Calculated properties

[MACE-MPA-0 (machine-learned potential)] Na3Hg2In3Te8 in P-4, at 1.5 GPa: average volume per atom = 36.4 Å³/atom
[GGA-PBEsol] AuAg4Sb in P2/m: average volume per atom = 18.0 Å³/atom
[GGA-PBEsol] MgCdSn2SbAs3 in Cm: average volume per atom = 29.2 Å³/atom
[optB88-vdW] Cs2InP in Amm2: average volume per atom = 40.9 Å³/atom
[r²SCAN] BeSn2ZnTe4 in C2/m: average volume per atom = 26.6 Å³/atom
[optB88-vdW] Ti4W in I4/m: average volume per atom = 16.8 Å³/atom
[r²SCAN] WSe3 in Im-3, (001) plane strained biaxially by -3%: average volume per atom = 21.3 Å³/atom
[PET-MAD-S 1.6 (machine-learned potential)] Ru5Ir in P-62m: average volume per atom = 13.6 Å³/atom
[r²SCAN] Ta2Nb4C3N3 in P3m1: average volume per atom = 10.9 Å³/atom
[r²SCAN] WAlO4 in Cmmm, (010) plane strained biaxially by +1.2%: average volume per atom = 10.1 Å³/atom; vs experimental value: unstrained WAlO4 (C2/m): volume 9.78 Å³/atom (diffraction)
[HISS] B4PAsSb2 in Pmm2: average volume per atom = 14.9 Å³/atom
[r²SCAN] HgBiOSe in C2: average volume per atom = 22.7 Å³/atom